Simulation summary

Compound	Symmetry	System	observed	Functional	Remark	Result
CdZnO2	P3m1	-1.5% biaxial strain in the (0001) plane	-	GGA-PBE	-	energy difference ΔE with respect to the unstrained lattice 2.901 meV/atom; ⟨σ_∥⟩ (tension positive) -2.154 GPa
GeBi2Sb2Te7	P3m1	+2% biaxial strain in the (0001) plane	-	rev-vdW-DF2	-	unit-cell edge length a 4.434 Å; unit-cell edge length c 23.30 Å; volumetric mass density 6.811 g/cm³; mean nearest-neighbor separation 3.076 Å; minimum distance from Sb to its nearest neighbors 3.053 Å; longest Sb bond length in the first coordination shell 3.219 Å
InCu7O4	P2/m	-1.5% biaxial strain in the (100) plane	-	r²SCAN	-	CBM effective mass 0.24 m_0
Al2WMo	C2/m	-1% biaxial strain in the (001) plane	-	rev-vdW-DF2	-	density of states within about 0.2 eV of the Fermi energy 0.527 states/eV per atom; mean Fermi speed 6.579 10⁵ m/s
ScInN2	R-3m	+2% biaxial strain in the (0001) plane, other dimensions held	-	GGA-PBEsol	-	frequency of the lowest Γ-point optical mode (negative values denote imaginary frequencies) 94.67 cm⁻¹
orthorhombic PdSi	-	-	volume 14.51 Å³/atom (diffraction)	GGA-PBEsol	-	volume per atom 14.6 Å³ per atom
orthorhombic perovskite BaTiO3	-	-2.4% uniaxial strain along [100]	unstrained BaTiO3 (tetragonal, P4mm): smallest direct gap 3.05 eV (single crystal, 298 K, from k^2 extrapolation, optical absorption edge)	GW (G0W0 from PBE)	-	computed minimum direct band gap 4.964 eV
AgTiAl2	P-6m2	-	-	EAM (force field)	doubtful: it relaxed to a cell whose proportions differ from the given one's by over 8%; without LO-TO splitting	highest Γ-point phonon frequency 268 cm⁻¹
ZnAl2O4 spinel	Fd-3m	+0.75% uniaxial strain along [111]	-	SevenNet-l3i5 (machine-learned potential)	-	energy difference ΔE with respect to the unstrained lattice 0.550 meV/atom; uniaxial stress σ (positive in tension) 2.413 GPa
ZrSSe	R3m	on the lattice of MoSSe	-	PBE+D3(BJ)	-	mean nearest-neighbor separation 2.532 Å; ⟨d⟩ from the Zr site to its 6 NNs 2.565 Å
SnSiO4	C2	-	-	GGA-PBE	doubtful	directionally averaged hole effective mass (harmonic mean) 4.996 m_0
BaHg2Si2S7	Pc	-	-	HSE06@PBE	-	computed minimum direct band gap 2.923 eV
rock-salt TiN	-	+2% biaxial strain in the (001) plane	unstrained TiN (face-centred cubic, Fm-3m): density 5.43 g/cm³	GGA-PBE	-	volumetric mass density 5.183 g/cm³; mean nearest-neighbor separation 2.109 Å; minimum distance from N to its nearest neighbors 2.109 Å; longest N bond length in the first coordination shell 2.168 Å; strain along the (001) plane normal -0.795 %
InGaZnO4	R3m	+2.25% shear strain between [0001] and [1-100]	unstrained InGaZnO4 (R-3m): band gap 3.5 eV (single crystal)	GGA-PBEsol	-	computed energy band gap 1.14 eV
HfTiSiGeO8	Imm2	on the lattice of HfSnSiGeO8	-	GGA-PBEsol	-	mean nearest-neighbor separation 1.885 Å; ⟨d⟩ from the Ti site to its 6 NNs 1.987 Å
Hg2O	Pn-3m	-	-	PET-MAD-S 1.6 (machine-learned potential)	-	volume per atom 22.5 Å³ per atom